{"formula": "SrSn2Se4", "sg": "Fdd2", "xc": "HSE06, corrected for spin-orbit coupling", "remark": "it relaxed far from the starting structure", "computed smallest direct band-gap energy E_g,dir [eV]": 2.05}
{"formula": "Na2Mg(CO3)2", "sg": "R-3", "xc": "r²SCAN0", "modulus of elasticity in shear (isotropic) [GPa]": 43.6, "tensile modulus (isotropic) [GPa]": 110, "ν (polycrystalline)": 0.268, "elastic stiffness constant C11 [GPa]": 194, "elastic stiffness constant C12 [GPa]": 50.7, "elastic stiffness constant C13 [GPa]": 35.0}
{"formula": "HgF", "sg": "I4/mmm", "xc": "HSE06, corrected for spin-orbit coupling", "computed smallest direct band-gap energy E_g,dir [eV]": 3.96}
{"formula": "α-Sn", "xc": "rVV10", "remark": "the same as without the splitting, since it has no polar mode", "highest vibrational frequency at Γ including longitudinal-transverse optical splitting [cm⁻¹]": 170, "measured": "zone-centre LO phonon 197 cm⁻¹ (α, 300 K)"}
{"formula": "NaCl-type BaO", "xc": "r²SCAN+rVV10", "highest vibrational frequency at Γ including longitudinal-transverse optical splitting [cm⁻¹]": 411, "LO phonon frequency at Γ [cm⁻¹]": 411, "measured": "zone-centre LO phonon 440 cm⁻¹"}
{"formula": "Ba9O30SrTi10", "sg": "P4, no. 75", "xc": "PBE+D3", "mean atomic volume [Å³/atom]": 12.8}
{"formula": "C14 CaMg2", "xc": "AM05", "ΔE_f [eV/atom]": -0.12, "measured": "formation enthalpy -39.7 kJ/mol (C14)"}
{"formula": "Magnéli phase O7V4", "xc": "MS2", "compressional wave velocity v_p [km/s]": 8.39, "shear sound velocity [km/s]": 4.33, "θ_Debye [K]": 666, "measured": "Debye temperature 729 K"}
{"formula": "hexagonal Na3Sb", "xc": "HSE06, corrected for spin-orbit coupling", "computed E_g [eV]": 0.80, "measured": "band gap 1.1 eV (hexagonal, n-type photocathode)"}
{"formula": "brannerite-type MgO6V2", "xc": "vdW-DF3-opt2", "mean atomic volume [Å³/atom]": 11.1, "measured": "volume 11.28 Å³/atom (diffraction)"}
{"formula": "Nb2S11Tl4", "sg": "P-1, no. 2", "xc": "optB88-vdW", "ΔE_f [eV/atom]": -0.63}
{"formula": "Br2Hg3Se2", "sg": "C2/m, no. 12", "xc": "OFR2", "computed E_g [eV]": 1.45, "measured": "band gap 2.22 eV (direct)"}